Computed values

r2SCANh predicts that chalcopyrite MgSiP2 has a calculated least direct gap of 2.08 eV, a density of 2.29 g/cm³ and an energy above competing phases of -78 meV/atom. In the lab, MgSiP2 (I-42d) shows a band gap of 2.03 eV (chalcopyrite) and a density of 2.3 g/cm³ (chalcopyrite, 298 K, X-ray).
PBEsol predicts that κ-Ga2O3 has a calculated least direct gap of 2.34 eV. As measured, it has a smallest direct gap of 5.0 eV (ε (κ)).
r2SCAN+U gives NiBeO2 (P3m1, No. 156) a calculated least direct gap of 3.72 eV.
HSE06 gives Sb2TeSe2 (R-3m, No. 166) a calculated least direct gap of 0.76 eV.
HSE06 predicts that SiSe2 (I-42d, No. 122) has a calculated least direct gap of 3.51 eV.
r2SCAN gives Co8K5S10 (P1, No. 1) a calculated least direct gap of 0.52 eV.
HSE06 gives AlAgSi2As4 (I-4, No. 82) a calculated least direct gap of 1.45 eV and a calculated band gap with spin-orbit coupling of 1.36 eV.
HSE06 gives Mo2CuO7 (C2, No. 5) a calculated least direct gap of 2.78 eV.
HSE06+D3 gives SnAl2ZnAs4 (I-4, No. 82) a calculated least direct gap of 1.70 eV, a calculated band gap with spin-orbit coupling of 1.53 eV, a density of 4.82 g/cm³ and an energy above competing phases of 3 meV/atom.
r2SCANh gives BiTaO4 (C2/c) a calculated least direct gap of 4.33 eV, a calculated band gap with spin-orbit coupling of 3.65 eV, a density of 9.59 g/cm³ and an energy above competing phases of 47 meV/atom. In experiments on BiTaO4 (phase not stated), the band gap is 2.7 eV and the density is 9.149 g/cm³ (from XRD lattice parameters). In experiments on BiTaO4 (P-1), the band gap is 3.06 eV (powder, UV-vis diffuse reflectance).
r2SCAN predicts that double perovskite MgSr2TeO6 (I4/m, No. 87) has a calculated least direct gap of 3.53 eV.
HSE06 gives tetragonal zircon BiVO4 (I41/amd) a calculated least direct gap of 3.68 eV and a calculated band gap with spin-orbit coupling of 3.42 eV.
HSE06 gives IrBeSbTe2 (Pca2_1, No. 29) a calculated least direct gap of 1.68 eV.
HSE06 predicts that Ba2Te7O16 (C2, No. 5) has a calculated least direct gap of 4.01 eV, a calculated band gap with spin-orbit coupling of 3.90 eV, a density of 4.58 g/cm³ and an energy above competing phases of 69 meV/atom.
HSE06 predicts that Cu2Se (P2_1/c, No. 14) has a calculated least direct gap of 1.04 eV. When Cu2Se (fluorite, Fm-3m) is measured, the band gap is 1.2 eV (300 K, direct, uncertain).
HSE06 gives PbSr3SeS3 (P4/mmm, No. 123) a calculated least direct gap of 1.83 eV.
HSE06 gives NaLiMg2AlP3O12 (Iba2, No. 45) a calculated least direct gap of 7.14 eV.
HSE06 gives GeSiB7As7 (Pmm2) a calculated least direct gap of 0.83 eV, a density of 5.03 g/cm³ and an energy above competing phases of 121 meV/atom.
HSE06 predicts that Al2CS (R-3m) has a calculated least direct gap of 3.98 eV.
HSE06 gives Sn2Na2S3 (Cm, No. 8) a calculated least direct gap of 1.97 eV.
HSE06 predicts that AuHoS2 (R-3m, No. 166) (remark: 4f levels left out) has a calculated least direct gap of 3.47 eV.
HSE06 gives orthorhombic CsPbCl3 (Pnma) a calculated least direct gap of 3.13 eV.
HSE06 predicts that Ru2SrO6 (P-31m, No. 162) has a calculated least direct gap of 2.48 eV. In the lab, Ru2SrO6 (P-31m) shows a band gap of 0.4 eV (single crystal, 10 K, Ru L3 RIXS).
HSE06 gives TiZrPb2O6 (I4mm, No. 107) a calculated least direct gap of 3.87 eV.